crystal, space group, case, method, result, experimental value
monoclinic KNdGeS₄, P2₁, -, HSEsol, formation enthalpy -1.42 eV per atom, -
rhombohedral BaPtF₆ (barium hexafluoroplatinate(IV)), R-3, -, r²SCAN+rVV10, calculated energy band gap 3.24 eV, -
tetragonal CuPN₂, P-4m2, -, AFQMC on the volume (against r²SCAN), relative AFQMC correction to the equilibrium volume -0.1 %, -
hexagonal Zr₃Pt₂CuAl₃, P-62m, -, r2SCAN, net spin moment 0.00 Bohr magnetons per atom, -
B1 ferrous oxide, -, no spin, r²SCAN+U, formation enthalpy -0.61 eV per atom, "FeO (NaCl type, Fm-3m): formation enthalpy = -266 kJ/mol"
monoclinic NiCr₂O₇ (nickel dichromate), C2, element: Li, r²SCAN+U, average lithium insertion voltage 3.42 V; gravimetric capacity when filled with Li 95 mAh/g, -
monoclinic NaGdCuI₅, Cc, -, "the learned potential PET-OMATPES, at its own relaxed structure and not DFT's", MLIP-relaxed volume 41.48 Å^3/atom; formation energy ΔEf predicted by a machine-learned interatomic potential (MLIP) for its own relaxed structure -1.205 eV per atom; energy above the convex hull after relaxation with a machine-learned potential alone 56 meV atom⁻¹, -
monoclinic Cs₂HfTe₃, C2/m, no spin, PBE, crystal density 4.45 g/cm^3; cohesive energy of the solid 3.52 eV per atom, -
orthorhombic Mn₃Co₄AlC, Pmmm, -, r2SCAN, formation enthalpy -0.14 eV per atom, -
tetragonal Co₂BeGe₂, I4/mmm, -, r2SCAN, bulk modulus 151 GPa, -
monoclinic CdFeO₂, C2/m, -, HSE06, bandgap calculated with the HSE06 hybrid functional 0.37 eV, -
Mn3Ni8ZnAl4, P4/mmm, -, r2SCAN, formation enthalpy -0.48 eV per atom, -
monoclinic Li₂₁Co₁₁O₃₂, C2, -, r²SCAN+U, net spin moment 0.00 Bohr magnetons per atom, -
cubic Sr₂InTaO₆, Fm-3m, -, r2SCAN, crystal density 6.90 g/cm^3; decomposition energy (negative if stable) 38 meV atom⁻¹; cohesive energy of the solid 6.04 eV per atom, -
Ba2Mn2SnAs4, Ibam, -, r2SCAN, formation enthalpy -0.84 eV per atom, -
orthorhombic SiAsO₃F, Pnma, -, r²SCAN+rVV10, net spin moment 0.00 Bohr magnetons per atom, -
γ-lithium metaborate, -, -, PBE, formation enthalpy -2.38 eV per atom, LiBO2 (P21/c): formation enthalpy = -2.648 eV per atom (at 298 K)
rhombohedral NiFe₂TcO₆, R3, -, r²SCAN+U, crystal density 5.86 g/cm^3; decomposition energy (negative if stable) 32 meV atom⁻¹, -
rhombohedral Rb₃V₂F₉, R3m, -, r²SCAN+U, formation enthalpy -3.16 eV per atom, -
Ni6GaAl, P4/mmm, -, r2SCAN, maximum on-site magnetic moment 0.37 μ_B; saturation magnetic polarisation Js 0.24 T; absolute DOS spin polarization at EF 59 %; energetic preference for ferromagnetism over the lowest-lying alternative ordering 28 meV per magnetic atom, -
tetragonal KMnAs, P4/nmm, transition: Néel, r²SCAN linear response, Weiss temperature from linear-response exchange parameters -1818 K; magnon bandwidth from linear-response theory 118 meV; spin-wave velocity vsw from linear-response theory 35.4 km s⁻¹, -
orthorhombic KTiCl₃, Pnma, -, r²SCAN+rVV10, maximum on-site magnetic moment 1.36 μ_B; saturation magnetic polarisation Js 0.00 T; energetic preference for ferromagnetism over the lowest-lying alternative ordering -113 meV per magnetic atom, -
RbFePdF6, F-43m, -, r²SCAN+U, mean atomic volume 15.4 Å^3/atom, -
Ca2CoGe2, C2/m, -, r2SCAN, net spin moment 0.00 Bohr magnetons per atom, -
orthorhombic La₆Sb₅Te₇, Pmm2, no spin, r2SCAN, formation enthalpy -1.51 eV per atom, -
tetragonal CsSbClF₃, I-42m, -, r²SCAN+rVV10, bulk modulus 20 GPa, -
orthorhombic Rb₃CuPb₄, Pmmn, -, r²SCAN+rVV10, calculated energy band gap 0.46 eV, -
orthorhombic KPO₃ (potassium metaphosphate), P2₁2₁2₁, -, G0W0 with the Bethe-Salpeter equation (from r²SCAN), calculated Eg^opt (G0W0+BSE) 7.58 eV; G0W0-BSE energy of the first direct exciton 7.61 eV; calculated excitonic binding energy entering the optical bandgap 1.35 eV, -
cubic Rb₂TlCuF₆, Fm-3m, -, r2SCAN, mean atomic volume 17.1 Å^3/atom, -
orthorhombic CsNaSiAs₂, Cmme, -, PBE, crystal density 3.53 g/cm^3; decomposition energy (negative if stable) -17 meV atom⁻¹; cohesive energy of the solid 2.90 eV per atom, -
monoclinic Sr₂InSbO₆, P2₁/c, -, r2SCAN, r2SCAN electronic dielectric constant 3.94, -
Mn4PtAu, P4/mmm, -, r2SCAN, crystal density 11.12 g/cm^3; decomposition energy (negative if stable) 19 meV atom⁻¹; cohesive energy of the solid 4.11 eV per atom; density of states at the Fermi level 0.57 per eV per atom, -